Simulation summary

We ran PBEsol on orthorhombic Cs$_2$SnGeBr$_3$Cl$_3$ in Pmmm, no. 47 and found that its formation energy is -1.4 eV per atom.

When a sheet of Mo2S3Se is calculated with PBEsol, the ionization potential is 5.8 eV.

When the point defect $\mathrm{Vac_{Al}}$[0] in rhombohedral ordered Ga$_{0.5}$Al$_{0.5}$P in R3m, no. 160 (supercell size: 28 atoms) is calculated with r2SCAN, the mean outward shift of the defect site's first shell of neighbours is 0.023 Å and the largest shift of a host atom is 0.538 Å.

When the point defect $\mathrm{C_{P}}$ (next to 1 Al, 2 B and 1 P) in monoclinic AlBP$_2$ in C2/m, no. 12 (1 of 24 replaced) is calculated with SevenNet-l3i5 (machine-learned potential) (remark: doubtful: it includes the strain energy of another functional's geometry), the substitution energy is 1.8 eV.

When the (11-20) surface of CuGaPCl in R3m (3.9 Å film) is calculated with RPBE (remark: doubtful: it includes the strain energy of another functional's geometry), the surface energy is 0.2 J/m².

We ran WC on Ga substituting for Si in C54 TiSi2 in Fddd (6.25% Ga) and found that its density of states within about 0.4 eV of the Fermi level is 0.392 states/eV per atom.

When SrAl2Si2 in P-3m1 is calculated with PBEsol, the lattice constant a is 4.178 Å and the lattice constant c is 7.329 Å. As measured, SrAl2Si2 (P-3m1) has a = 4.19, c = 7.429 Å (trigonal CaAl2Si2-type, powder XRD).

When a 2D slab of monoclinic Hf$_2$ZrSe$_6$ in C2/m, no. 12 (number of layers: 1) is calculated with LDA, the calculated smallest direct gap is 0.387 eV.

We ran SevenNet-l3i5 (machine-learned potential) on the point defect $\mathrm{O_{N}}$ (site 3 of 5) in orthorhombic ordered Sc$_{0.75}$In$_{0.25}$N in Pmmm, no. 47 (1 of 16 replaced) and found that its substitution energy is -2.8 eV.

We ran PBE on a 2D slab of trigonal WSSe in P$\bar{3}$m1, no. 164 (thickness of 2 layers) and found that its calculated band gap is 1.1 eV. Experimentally, WSSe (P3m1) has an optical gap of 1.9 eV (film, 1 layer, 0 K, photoluminescence).

When a (100)-oriented monoclinic Sc$_2$GaAl$_3$N$_6$ surface in C2/m, no. 12 (thickness t = 13.6 Å) is calculated with r2SCAN (remark: doubtful: it includes the strain energy of another functional's geometry), the surface energy is 2.6 J/m².

We ran PBE on rhombohedral GaBSb$_2$ in R3m, no. 160 and found that its density of states within about 0.4 eV of the Fermi level is 0.061 states/eV per atom.

We ran PBEsol on a 2D slab of Hf$_3$S$_5$Se and found that its electron affinity is 5.2 eV.

When a (11$\bar{2}$0)-oriented CuPt-ordered In$_{0.5}$Ga$_{0.5}$Sb surface (thickness t = 8.9 Å) is calculated with vdW-DF-cx, the ionization potential is 4.5 eV.

We ran PBE+D3 on a (010)-oriented monoclinic Li$_4$GeSiS$_6$ surface in Cm, no. 8 (thickness t = 11.8 Å) and found that its electron affinity is 3.6 eV.

When Pb substituting for Bi in Rh2Bi in Fm-3m (1 in 8) is calculated with r2SCAN, the substitution energy is 0.5 eV.

We ran rVV10 on monoclinic ThS$_3$ in P2$_1$/m, no. 11 and found that its volume is 26 Å³ per atom.

When cubic ordered Sc$_{0.25}$Al$_{0.75}$N in Pm$\bar{3}$m, no. 221 is calculated with SevenNet-0 (machine-learned potential), the shear modulus (Hill average) is 167.2 GPa, the Young's modulus (Hill average) is 423.2 GPa, the energy of mixing from ScN and AlN in the Fm-3m structure is 156.0 meV/atom, the Poisson's ratio (Hill average) is 0.265, the longitudinal speed of sound in a polycrystal is 11.35 km/s and the transverse speed of sound in a polycrystal is 6.416 km/s.

When PdNiIn3 in P3m1 is calculated with PET-OMat-S (machine-learned potential), the lowest optical phonon at the zone centre (negative if imaginary) is 87.59 cm⁻¹.

We ran PET-OMat-S (machine-learned potential) on trigonal NiCuIn in P3m1, no. 156 (remark: without LO-TO splitting) and found that its highest zone-center phonon frequency is 204 cm⁻¹.

We ran PBE+D3(BJ) on Cl substituting for Se (site 1 of 3) in SnPt2Se6 in P-3m1 (1 in 24) (remark: doubtful: it relaxed to a cell whose proportions differ from the given one's by over 8%) and found that its density of states within about 0.4 eV of the Fermi level is 0.266 states/eV per atom.

We ran PBE on a (001)-oriented anatase-type ZrO$_2$ surface (thickness t = 10.7 Å) and found that its electron affinity is 2.7 eV. Experimentally, ZrO2 (phase not stated) has an electron affinity of 2.5 eV.

When rhombohedral Y$_3$GaO$_6$ in R3, no. 146 is calculated with PBEsol (remark: doubtful: it includes the strain energy of another functional's geometry), the energy of mixing from Y2O3 and Ga2O3 in the R-3c structure is 53.93 meV/atom.

When tetragonal ordered Ba$_{0.5}$Sr$_{0.5}$O in P4/mmm, no. 123 is calculated with rigid-ion Morse (force field), the volume is 19 Å³ per atom.

We ran PBE on tetragonal ScHf$_4$N$_5$ in I4/m, no. 87 and found that its formation energy is -1.8 eV per atom.

We ran LDA on tetragonal Co$_2$B in I4/mcm, no. 140 and found that its net magnetic moment is 0.5 μB per atom. In experiments on it, the saturation moment per atom is 0.5222 μB (single crystal, easy-axis spontaneous magnetization from Arrott-Belov plots).

When N substituting for O (site 4 of 5) in HfWO5 in Pm (10% N) is calculated with optB88-vdW (remark: doubtful), the density of states within about 0.4 eV of the Fermi level is 0.203 states/eV per atom.

We ran PBE on a (10$\bar{1}$1)-oriented ilmenite NiTiO$_3$ surface in R$\bar{3}$, no. 148 (thickness t = 8.4 Å) and found that its ionization potential is 5.8 eV.

When a (100)-oriented orthorhombic ordered Hf$_{0.5}$Zr$_{0.5}$N surface in Pmmn, no. 59 (thickness t = 9.4 Å) is calculated with PBE (remark: doubtful: it includes the strain energy of another functional's geometry), the surface energy is 2.5 J/m².

We ran r2SCAN on a (101)-oriented tetragonal CoSn$_2$ surface in I4/mcm, no. 140 (thickness t = 4.1 Å) and found that its density of states within about 0.2 eV of the Fermi level is 0.919 states/eV per atom.

When the (11-20) surface of Ga2S3 in R-3 (12.4 Å film) is calculated with RPBE+D3 (remark: doubtful: the cells may differ in a second way, such as a distortion that only some of them made, so their differences needn't come from the stated change), the ionization potential is 6.3 eV.

We ran PBEsol on monoclinic ordered Hf$_{0.5}$Zr$_{0.5}$O$_2$ in P2$_1$/c, no. 14 and found that its calculated band gap is 3.6 eV.